* monoclinic TeO2 in C2/c, monoclinic, +3% shear strain between [100] and [010]: PET-MAD-S 1.6+D3(BJ) (machine-learned potential) energy relative to the unstrained cell 0.659 meV/atom, shear stress 0.475 GPa
* hexagonal CSe2 in P63/mmc, hexagonal, at 4 GPa: PET-MAD-S 1.6 (machine-learned potential) (remark: doubtful: it includes the strain energy of another functional's geometry) enthalpy relative to the P42/mnm structure 885.8 meV/atom
* cubic Ga4P3N in Pm-3m, cubic: DFT (LDA) (remark: doubtful) density of states within about 0.2 eV of the Fermi level 0.439 states/eV per atom
* triclinic Ge2Bi2Te5 in P1, triclinic, P1 order with 61% unlike pairs: DFT (r2SCAN) formation energy -0.11 eV per atom; vs expt.: Ge2Bi2Te5 (P-3m1): formation enthalpy = -210 kJ/mol (powder, 298 K, EMF of concentration cells)
* tetragonal BaY2S2 in I4/mmm, tetragonal: SevenNet-l3i5 (machine-learned potential) (remark: doubtful: it relaxed to a cell whose proportions differ from the given one's by over 8%) elastic constant C11 -355.7 GPa, elastic constant C12 504.8 GPa, elastic constant C13 31.16 GPa, elastic constant C33 84.57 GPa, elastic constant C44 -3.91 GPa
* WCo7 in Fm-3m, -1% biaxial strain in the (001) plane: hybrid DFT (HSE06) magnetic moment 1.58 μB per atom
* orthorhombic MgHgZn3S5 in Imm2, orthorhombic: DFT-PBEsol calculated band gap 1.34 eV
* CsCl-type RuAl: hybrid DFT (HSE06) volume 13.1 Å³ per atom; vs expt.: volume = 13.39 Å³/atom (diffraction)